Calculations on half-Heusler ScNiSb (space group F-43m) (-1.2% uniaxial strain along [001]) with GGA-PBEsol yield a ρ of 6.853 g cm⁻³, an average nearest-neighbor distance ⟨d_NN⟩ of 2.608 Å, a shortest Sb–X distance (X in the first shell) of 2.608 Å, a first-shell Sb bond distance (max.) of 2.608 Å and an avg. transverse strain ε_T of 0.278 %. Calculations on fluorite-type AuGa2 (under uniaxial strain of +1.2% in the [001] direction) with GGA-PBEsol yield a ρ of 9.907 g cm⁻³, an average nearest-neighbor distance ⟨d_NN⟩ of 2.636 Å, a shortest Ga–X distance (X in the first shell) of 2.636 Å, a first-shell Ga bond distance (max.) of 2.636 Å and an avg. transverse strain ε_T of -0.557 %. Calculations on GaAs (gallium(III) arsenide) (under uniaxial strain of -1.2% in the [110] direction) with GGA-PBEsol yield a ρ of 5.324 g cm⁻³, an average nearest-neighbor distance ⟨d_NN⟩ of 2.443 Å, a shortest As–X distance (X in the first shell) of 2.443 Å, a first-shell As bond distance (max.) of 2.451 Å and an avg. transverse strain ε_T of 0.256 %. Measurements on unstrained GaAs (sphalerite, F-43m) find a density of 5318 kg/m³. Calculations on MoPt2 (space group Immm) with GGA-PBEsol yield a ρ of 18.11 g cm⁻³, an average nearest-neighbor distance ⟨d_NN⟩ of 2.714 Å, a unit cell dimension a of 2.743 Å, a length of lattice vector b of 3.935 Å, a length of lattice vector c of 8.260 Å and a Mo-site bond length averaged over the 12 nearest neighbours of 2.755 Å. Experimentally, it has a = 2.748, b = 3.915, c = 8.238 Å (diffraction, on the paper's own axes). Calculations on Cd2MgS2Se (space group I-4m2) with GGA-PBEsol yield a ρ of 4.330 g cm⁻³, an average nearest-neighbor distance ⟨d_NN⟩ of 2.509 Å, a unit cell dimension a of 4.158 Å, a length of lattice vector c of 17.40 Å and a Mg-site bond length averaged over the 4 nearest neighbours of 2.456 Å. Calculations on Ti2CuGa (space group I4/mmm) with GGA-PBEsol yield a ρ of 6.586 g cm⁻³, an average nearest-neighbor distance ⟨d_NN⟩ of 2.715 Å, a unit cell dimension a of 3.920 Å, a length of lattice vector c of 7.513 Å and a Ga-site bond length averaged over the 12 nearest neighbours of 2.734 Å. With GGA-PBEsol, we obtain for cubic SrF2 (space group Fm-3m) (+0.75% biaxial strain in the (110) plane) a ρ of 4.312 g cm⁻³, an average nearest-neighbor distance ⟨d_NN⟩ of 2.497 Å, a shortest Sr–X distance (X in the first shell) of 2.497 Å, a first-shell Sr bond distance (max.) of 2.512 Å and a strain perpendicular to the (110) plane of -0.642 %. When unstrained SrF2 (fluorite, Fm-3m) is measured, the density is 4.24 g/cm³. With GGA-PBEsol, we obtain for NaMg2 (space group Cmcm) a ρ of 1.557 g cm⁻³, an average nearest-neighbor distance ⟨d_NN⟩ of 3.177 Å, a unit cell dimension a of 9.852 Å, a length of lattice vector b of 5.863 Å, a length of lattice vector c of 5.287 Å and an average distance between Na and its 12 nearest neighbours of 3.324 Å.